DFT results

Ca₂TiPbO₆ (calcium titanium lead oxide) (P4/mmm) by PBEsol0 => calculated Eg 2.35 eV
RuCoAl₂ intermetallic (Fm-3m) by PBE => atomic volume 12.6 Å³ per atom
ordered Cd₀.₄Zn₀.₆S (R3m) by PET-OMAD-S (machine-learned potential) => atomic volume 21.3 Å³ per atom
cubic CsPbBr3 (Pm-3m), at 1 GPa by PET-OMat-S (machine-learned potential) => atomic volume 41.3 Å³ per atom; vs experimental value: CsPbBr3 (Pm-3m) at ambient pressure: volume = 40.45 Å³/atom (diffraction)
Hf6NiSb2 (P-62m), +1% biaxial strain in the (0001) plane by PBE => average DOS within approximately ±0.2 eV of the Fermi level 0.533 states/eV per atom
Pb2ZrTiO6 (P4mm) by r2SCAN => calculated Eg 2.10 eV
NiAs-type chromium monotelluride, AFM, alternating (0001) planes by LDA => largest on-site spin moment 2.998 μ_B; vs experimental value: CrTe (NiAs type, P63/mmc): ordered moment = 2.45 μB (for Cr)
Ga4Al4N5P3 (Pm) by PBEsol (remark: doubtful: it includes the strain energy of another functional's geometry) => formation energy from the elements -0.56 eV/atom
Rb₃CrO₃ (rubidium chromium oxide) (P2₁3) by PBE+U => lattice parameter a 8.900 angstrom
LiAuO (lithium gold oxide) (I4/mmm) by MACE-MPA-0+D3(BJ) (machine-learned potential) => elastic modulus C44 16.75 GPa, Poisson's ratio (Hill) 0.328, speed of sound (longitudinal, polycrystalline) 3.610 km s⁻¹, aggregate shear-wave velocity VS 1.827 km s⁻¹, Debye temperature (elastic) 258.5 K
Fe2PBr (P4mm), no spin by PBE+D3(BJ) => atomic volume 16.9 Å³ per atom
ordered MoSe₀.₅S₁.₅, 2D form, -0.8% in-plane biaxial strain by HSE06@PBE => calculated Eg^dir 2.192 eV
BFeNiP (Pm), 8 GPa by PBE => average DOS within approximately ±0.2 eV of the Fermi level 0.529 states/eV per atom
S₅Se₅Sn₃Ti₂ (P3m1) by PBE+D3(BJ) (remark: doubtful: the gap is so narrow that the bands may be crossed or inverted) => calculated Eg 0.05 eV
Ba2SbNbO6 (Pmm2) by rev-vdW-DF2 => formation energy from the elements -2.64 eV/atom
barium monoferrite (P6₃22) by LAK => largest on-site spin moment 3.802 μ_B; vs experimental value: BaFe2O4 (gamma, stuffed tridymite, orthorhombic Cmc2_1, Cmc21): ordered moment = 3.74 μB (for Fe, 300 K, neutron powder diffraction)